{"formula": "tetragonal NbWO5", "sg": "I4mm", "case": "P = 6 GPa", "xc": "PBE", "a-axis lattice constant [Å]": 5.251, "unit cell dimension c [Å]": 9.055, "density [g/cc]": 4.745, "average distance from each atom to its closest neighbor [Å]": 1.858, "distance from niobium to the closest atom in its first coordination shell [Å]": 1.882, "longest Nb–X distance (X = first-shell neighbor) [Å]": 1.931}
{"formula": "monoclinic europium thiosilicate", "sg": "P2_1/m", "measured": "a = 6.524, b = 6.591, c = 8.205 Å (100 K, diffraction, on the paper's own axes)", "xc": "PBE+U", "a-axis lattice constant [Å]": 6.612, "length of lattice vector b [Å]": 6.654, "unit cell dimension c [Å]": 8.221, "angle between the a and c axes of the conventional cell [degrees]": 108.1}
{"formula": "AuCuSn2", "sg": "Pnnm", "case": "+1% uniaxial strain along [010]", "xc": "r²SCAN", "a-axis lattice constant [Å]": 5.263, "length of lattice vector b [Å]": 7.362, "unit cell dimension c [Å]": 4.321, "density [g/cc]": 9.877, "average distance from each atom to its closest neighbor [Å]": 2.686, "distance from copper to the closest atom in its first coordination shell [Å]": 2.631}
{"formula": "monoclinic Ti5Nb2N7", "sg": "C2/m", "case": "+2.25% biaxial strain parallel to (010)", "xc": "PBE", "a-axis lattice constant [Å]": 10.33, "length of lattice vector b [Å]": 2.992, "unit cell dimension c [Å]": 9.329, "density [g/cc]": 6.057, "average distance from each atom to its closest neighbor [Å]": 2.140, "distance from nitrogen to the closest atom in its first coordination shell [Å]": 2.112}
{"formula": "Ga2AlInAs3Sb", "sg": "Pmm2", "xc": "PBEsol", "a-axis lattice constant [Å]": 4.142, "length of lattice vector b [Å]": 8.347, "unit cell dimension c [Å]": 5.878, "density [g/cc]": 5.129, "average distance from each atom to its closest neighbor [Å]": 2.508, "distance from aluminum to the closest atom in its first coordination shell [Å]": 2.470}
{"formula": "orthorhombic TaWN2", "sg": "Pmm2", "xc": "PBEsol", "a-axis lattice constant [Å]": 2.862, "length of lattice vector b [Å]": 2.888, "unit cell dimension c [Å]": 4.997, "density [g/cc]": 15.79, "average distance from each atom to its closest neighbor [Å]": 2.195, "distance from tungsten to the closest atom in its first coordination shell [Å]": 2.190}
{"formula": "monoclinic Zn3Bi2S2Cl8", "sg": "C2/m", "case": "-1% biaxial strain parallel to (001)", "xc": "PBE+D3(BJ)", "a-axis lattice constant [Å]": 12.27, "length of lattice vector b [Å]": 7.142, "unit cell dimension c [Å]": 9.011, "density [g/cc]": 4.553, "average distance from each atom to its closest neighbor [Å]": 2.545, "distance from bismuth to the closest atom in its first coordination shell [Å]": 2.666}
{"formula": "rhombohedral bromide of Millon's base", "sg": "R3m", "case": "P = 8 GPa", "xc": "PBE+D3(BJ)", "a-axis lattice constant [Å]": 3.746, "unit cell dimension c [Å]": 20.89, "density [g/cc]": 9.717, "average distance from each atom to its closest neighbor [Å]": 2.291, "distance from bromine to the closest atom in its first coordination shell [Å]": 2.777, "longest Br–X distance (X = first-shell neighbor) [Å]": 2.777}
{"formula": "Sc3InAl2N6", "sg": "P4mm", "case": "+0.8% biaxial strain in the (001) plane", "xc": "PBE", "a-axis lattice constant [Å]": 3.179, "unit cell dimension c [Å]": 13.09, "density [g/cc]": 4.868, "average distance from each atom to its closest neighbor [Å]": 2.083, "distance from nitrogen to the closest atom in its first coordination shell [Å]": 2.032, "longest N–X distance (X = first-shell neighbor) [Å]": 2.451}
{"formula": "trigonal InAlN2", "sg": "P3m1", "case": "ε_[0001] = -1.5%, uniaxial", "xc": "PBEsol", "a-axis lattice constant [Å]": 3.321, "unit cell dimension c [Å]": 5.367, "density [g/cc]": 5.502, "average distance from each atom to its closest neighbor [Å]": 1.947, "distance from nitrogen to the closest atom in its first coordination shell [Å]": 1.856, "longest N–X distance (X = first-shell neighbor) [Å]": 2.163}
{"formula": "cubic perovskite caesium cadmium chloride", "measured": "a = 5.2 Å (diffraction); CsCdCl3 (P63/mmc): density = 3.96 g/cm³ (single crystal, measured density)", "xc": "PBEsol", "a-axis lattice constant [Å]": 5.209, "density [g/cc]": 4.132, "average distance from each atom to its closest neighbor [Å]": 2.820, "distance from chlorine to the closest atom in its first coordination shell [Å]": 2.604, "longest Cl–X distance (X = first-shell neighbor) [Å]": 2.604}
{"formula": "orthorhombic disilicon dinitride oxide", "sg": "Cmc2_1", "case": "P = 5 GPa", "measured": "Si2N2O (Cmc21): a = 8.891, b = 5.478, c = 4.83 Å (diffraction, on the paper's own axes); Si2N2O (sinoite, Cmc21) at ambient pressure: density = 2.84 g/cm³ (calculated from X-ray cell)", "xc": "PBEsol", "a-axis lattice constant [Å]": 8.824, "length of lattice vector b [Å]": 5.416, "unit cell dimension c [Å]": 4.804, "density [g/cc]": 2.899, "average distance from each atom to its closest neighbor [Å]": 1.663, "distance from oxygen to the closest atom in its first coordination shell [Å]": 1.628}
{"formula": "La2CoCuSb4", "sg": "P-4m2", "case": "-0.75% biaxial strain in the (001) plane", "xc": "PBEsol", "a-axis lattice constant [Å]": 4.352, "unit cell dimension c [Å]": 9.978, "density [g/cc]": 7.797, "average distance from each atom to its closest neighbor [Å]": 2.865, "distance from lanthanum to the closest atom in its first coordination shell [Å]": 3.253, "longest La–X distance (X = first-shell neighbor) [Å]": 3.777}
{"formula": "hexagonal WMoN2Br2", "sg": "P-6m2", "xc": "PBE+D3(BJ)", "a-axis lattice constant [Å]": 3.033, "unit cell dimension c [Å]": 10.91, "density [g/cc]": 8.933, "average distance from each atom to its closest neighbor [Å]": 2.356}
{"formula": "tetragonal nickel disilicide", "sg": "I4/mcm", "case": "+0.8% biaxial strain parallel to (001)", "measured": "unstrained NiSi2 (C1, Fm-3m): density = 4.859 g/cm³ (X-ray)", "xc": "PBEsol", "a-axis lattice constant [Å]": 5.552, "unit cell dimension c [Å]": 4.822, "density [g/cc]": 5.133, "average distance from each atom to its closest neighbor [Å]": 2.418, "distance from nickel to the closest atom in its first coordination shell [Å]": 2.411, "longest Ni–X distance (X = first-shell neighbor) [Å]": 2.421}
{"formula": "tetragonal Hf4ZnSi", "sg": "I422", "case": "ε_[110] = +1%, uniaxial", "xc": "PBE", "a-axis lattice constant [Å]": 6.641, "unit cell dimension c [Å]": 5.241, "density [g/cc]": 11.60, "average distance from each atom to its closest neighbor [Å]": 2.763, "distance from zinc to the closest atom in its first coordination shell [Å]": 2.620, "longest Zn–X distance (X = first-shell neighbor) [Å]": 2.841}